With MACE-MPA-0 (machine-learned potential), we obtain for monoclinic Sr3Zn2P4 (C2/m) a volume of 23 Å³ per atom. Calculations on SiSn (Cm) (at 3 GPa) with r2SCAN yield a lowest optical phonon at the zone centre (negative if imaginary) of 44.31 cm⁻¹. With PBEsol, we obtain for trigonal In3Ga2AlP6 (P3m1) a mean electron mass of 0.18 electron masses. With HSE06, we obtain for Mg2AlBiO6 (R3) a calculated smallest direct gap of 3.310 eV. With PET-OMat-S (machine-learned potential), we obtain for monoclinic ScInAl2N4 (C2/m) a volume of 10 Å³ per atom. With optB88-vdW, we obtain for monoclinic Y2In2Se5S (Cm) a volume of 29 Å³ per atom. Calculations on ilmenite-type nickel titanium oxide (uniaxial [1-100] strain of +3%) with HSE06 (remark: not the ground state) yield a calculated band gap of 4.1 eV. With LDA, we obtain for monoclinic silicon dioxide (SiO2) (P2_1/c) (-1.5% (100) biaxial strain) a calculated band gap of 6.2 eV. Measurements on unstrained SiO2 (phase not stated) find a band gap of 9.0 eV (indirect). With AM05, we obtain for orthorhombic Y2AuGe (Amm2) a density of states within about 0.2 eV of the Fermi level of 0.528 states/eV per atom and a mean Fermi velocity of 3.343 10⁵ m/s. Calculations on rhombohedral lanthanum digermanide (LaGe2) (R-3m) with r2SCAN yield a resistivity times mean free path, ρλ (in the basal plane) of 13.72 10⁻¹⁶ Ω m² and a resistivity times mean free path, ρλ (along c) of 25.03 10⁻¹⁶ Ω m². Calculations on alpha-Ta2C (P-3m1) with HSE06 yield a volume of 14 Å³ per atom. Experiment gives it a volume of 13.77 Å³/atom (293 K, diffraction). With HSE06, we obtain for rhombohedral In3Al2Sb2As3 (R3m) a calculated band gap of 0.2 eV. Calculations on hexagonal tin monoarsenide (SnAs) (P6_3/mmc) with AM05 yield a calculated band gap of 0.0 eV. Calculations on trigonal B7AlN4P4 (P3m1) with PET-OMat-S (machine-learned potential) yield an energy of formation of -0.4 eV per atom. With SevenNet-0 (machine-learned potential), we obtain for rhombohedral gadolinium orthoaluminate (GdAlO3) (R-3c) an energy of formation of -3.3 eV per atom. When GdAlO3 (perovskite, Pnma) is measured, the formation enthalpy is -1785 kJ/mol (298 K). With HSEsol, we obtain for tetragonal LaScPt2Zn (I-4m2) (-3% (001) biaxial strain) a lowest optical phonon at the zone centre (negative if imaginary) of 78.00 cm⁻¹. With HSE06, we obtain for CeCuGe (P63/mmc) a net moment of 0.3 μB per atom. As measured, CeCuGe (P63/mmc) has a saturation moment per atom of 0.4 μB (powder, 4.2 K, magnetization to 35 T extrapolated to zero field). With PET-OMat-S (machine-learned potential), we obtain for hexagonal FeGa2Si (P6_3/mmc) (remark: without LO-TO splitting) a top optical phonon of 363 cm⁻¹. Calculations on monoclinic MgGe2HgTe4 (P2/m) with PBEsol yield a bulk modulus of 55 GPa. With TM, we obtain for rhombohedral Nb2Mo3 (R-3m) a density of states within about 0.2 eV of the Fermi level of 0.566 states/eV per atom. Calculations on tetragonal MgHf2Sn (P4/mmm) with revTPSS yield a volume of 21 Å³ per atom. With SCAN+rVV10, we obtain for TaNbW4Mo2 (P-4m2) (remark: doubtful: it includes the strain energy of another functional's geometry) an energy of formation of -0.1 eV per atom. With SevenNet-l3i5 (machine-learned potential), we obtain for tetragonal MgNi2Ga (P4/mmm) a volume of 13 Å³ per atom. With TPSS, we obtain for orthorhombic YPd (Cmcm) (+2.4% strain along the [010] axis, no transverse cell relaxation) a density of states within about 0.2 eV of the Fermi level of 0.710 states/eV per atom and a mean Fermi velocity of 4.623 10⁵ m/s.